DFT results

Within DFT (PBEsol), tetragonal LaY4Cd [#123] is found to have an elastic constant C33 of 55.63 GPa, an elastic constant C44 of 33.25 GPa, a free-carrier plasma energy averaged over all directions of 2.908 eV, a basal-plane Drude plasma energy ħω_p of 3.294 eV, a c-axis Drude plasma frequency of 1.915 eV and a bulk resistivity × MFP, directional mean of 16.68 10⁻¹⁶ Ω m².
Within DFT (PBEsol), monoclinic Cu2ZnSnSe3Te [#8] (biaxially strained by -1.2% in the (001) plane) is found to have a near-Fermi-level density of states (DOS, window half-width ≈ 0.2 eV) of 0.085 states/eV per atom, a strain energy per atom of 1.461 meV/atom and a mean in-plane stress (negative in compression) of -0.836 GPa.
trigonal AlB7P8 [#156] was studied in PET-OMat-S (machine-learned potential), where its longitudinal wave velocity of the polycrystalline aggregate equals 10.14 km s⁻¹, its polycrystalline shear wave velocity equals 6.463 km s⁻¹ and its elastic Debye temperature θD equals 903.5 K.
Within PET-OMAD-S (machine-learned potential), orthorhombic Cd2Hg2SSeTe2 [#38] is found to have an atomic volume of 30 Å^3/atom.
Within BEEF-vdW, orthorhombic Ti3Pb [#63] is found to have a formation energy per atom of 0.0 eV per atom.
rhombohedral ordered Ge0.125Si0.875 [#146] was studied in PET-OMAD-S (machine-learned potential), where its atomic volume equals 18 Å^3/atom.
Within r2SCAN+D3(BJ), triclinic As4S3O [#1] (biaxially strained by +1.5% in the (001) plane) is found to have a cell length a of 5.581 Å, a unit cell dimension b of 5.603 Å, a cell parameter along the c axis of 6.508 Å, a D_calc of 3.754 g/cc, a mean NN distance of 2.117 Å and a shortest S–neighbor distance in the first coordination shell of 2.262 Å.
Within DFT-LDA, SrAg2Te2 [P-3m1] is found to have a calculated direct band gap of 0.806 eV.
ZrAuCuSn [Pmmm] was studied in HSEsol+SOC, where its near-Fermi-level density of states (DOS, window half-width ≈ 0.2 eV) equals 0.359 states/eV per atom and its Fermi-surface average of vF equals 5.998 10⁵ m/s.
Fe2IrAl3 [P4/mmm] was studied in DFT (PBEsol), where its total magnetic moment per atom equals 0.2 Bohr magnetons per atom.
orthorhombic LaCuAuGe2 [#22] was studied in HSEsol, where its near-Fermi-level density of states (DOS, window half-width ≈ 0.4 eV) equals 0.209 states/eV per atom.
La2YMoO6 [P1] was studied in HSE06 hybrid DFT (remark: not the ground state), where its calculated bandgap equals 2.7 eV.
In the lab, SrPtGe3 (I4mm) shows a = 4.486, c = 10.136 Å (BaNiSn3 type, powder, X-ray Rietveld refinement). Within r2SCAN meta-GGA, SrPtGe3 [I4mm] is found to have a D_calc of 8.068 g/cc, a mean NN distance of 2.665 Å, a cell length a of 4.515 Å, a cell parameter along the c axis of 10.11 Å and a mean Pt-site bond distance (CN = 5) of 2.505 Å.
Within r2SCAN meta-GGA, orthorhombic SrCuH3 [#36] (at p = 10 GPa) is found to have a frequency of the lowest Γ-point optical mode (negative values denote imaginary frequencies) of 117.1 cm⁻¹, an ε∞ (isotropic average) of 6.171 and a long-wavelength refractive index n∞ averaged over polarisation directions of 2.484.
Within r2SCAN meta-GGA, Pb2HgSSe2 [P3m1] is found to have a formation energy per atom of -0.4 eV per atom.
Experiment gives AgAlSe2 (I-42d) a volume of 23.83 Å³/atom (diffraction). Within MACE-MPA-0 (machine-learned potential), AgAlSe2 [R-3m] is found to have an atomic volume of 24 Å^3/atom.
Within optB86b-vdW, monoclinic Ba4RhAsBr2 [#10] is found to have a calculated bandgap of 0.9 eV.
tetragonal LuHf2NbO8 [#82] was studied in DFT (PBEsol), where its formation energy per atom equals -3.3 eV per atom.
Within DFT (PBEsol), monoclinic Ti6Zn4AlCd [#12] is found to have a B0 of 118 GPa.
Within r2SCAN meta-GGA, rhombohedral CdHg2Zn2Te5 [#160] (remark: doubtful) is found to have a directionally averaged lattice thermal conductivity κL at 300 K of 1.490 W/m-K, a lattice thermal conductivity perpendicular to the c axis at 300 K of 1.779 W/m-K, a κL along the c axis at 300 K of 0.911 W/m-K and an isotopically pure lattice thermal conductivity κ_pure at 300 K, averaged over x, y and z of 1.501 W/m-K.
Ag2SiS3 [C2/c] was studied in PET-OMat-S (machine-learned potential), where its B0 equals 50 GPa.
Within HSE06 hybrid DFT, monoclinic SnGe4Se2Te3 [#8] (remark: doubtful) is found to have a calculated bandgap of 0.3 eV.
Within r2SCAN meta-GGA, monoclinic Ag4In [#12] is found to have a cell length a of 9.165 Å, a unit cell dimension b of 4.203 Å, a cell parameter along the c axis of 6.459 Å, a D_calc of 10.01 g/cc, a mean NN distance of 2.914 Å and a ∠(a, c) of the conventional cell of 133.2 degrees.
Experimentally, HfO2 (phase not stated) has a smallest direct gap of 5.9 eV. Within HSE06 hybrid DFT, orthorhombic hafnium(IV) oxide [#62] is found to have a calculated direct band gap of 6.470 eV.
orthorhombic Ta2ZnAl [#38] (biaxially strained by +2% in the (001) plane) was studied in DFT (PBEsol) (remark: without LO-TO splitting), where its top zone-centre optical mode equals 366 cm⁻¹.
tetragonal Fe8Co2GaSn [#139] was studied in DFT (PBEsol), where its atomic volume equals 12 Å^3/atom.
NbPdGe [P63mc] (on the lattice of HfPdGe) was studied in r2SCAN meta-GGA, where its near-Fermi-level density of states (DOS, window half-width ≈ 0.2 eV) equals 0.962 states/eV per atom, its free-carrier plasma energy averaged over all directions equals 2.361 eV, its basal-plane Drude plasma energy ħω_p equals 1.748 eV, its c-axis Drude plasma frequency equals 3.257 eV, its bulk resistivity × MFP, directional mean equals 18.30 10⁻¹⁶ Ω m² and its ρλ figure of merit for basal-plane transport equals 24.87 10⁻¹⁶ Ω m².
Within AM05, cubic Na4HF3 [#221] is found to have a frequency of the lowest Γ-point optical mode (negative values denote imaginary frequencies) of 138.5 cm⁻¹, an ε∞ (isotropic average) of 2.097, a long-wavelength refractive index n∞ averaged over polarisation directions of 1.448 and a signed birefringence (nε − nω) of 0.000.
Within DFT (PBEsol), D022 NbPd3 is found to have a near-Fermi-level density of states (DOS, window half-width ≈ 0.2 eV) of 0.468 states/eV per atom and a Fermi-surface average of vF of 4.576 10⁵ m/s.
Within DFT (PBEsol), Ga2S2Te [Cc] (-3% uniaxial strain along [100]) (remark: without LO-TO splitting) is found to have a top zone-centre optical mode of 380 cm⁻¹.
orthorhombic MnFeB2 [#38] (biaxially strained by +1.5% in the (001) plane) was studied in MACE-MPA-0 (machine-learned potential), where its frequency of the lowest Γ-point optical mode (negative values denote imaginary frequencies) equals 189.5 cm⁻¹.
tetragonal MgZr2Ti [#123] was studied in HSE06 hybrid DFT, where its atomic volume equals 22 Å^3/atom.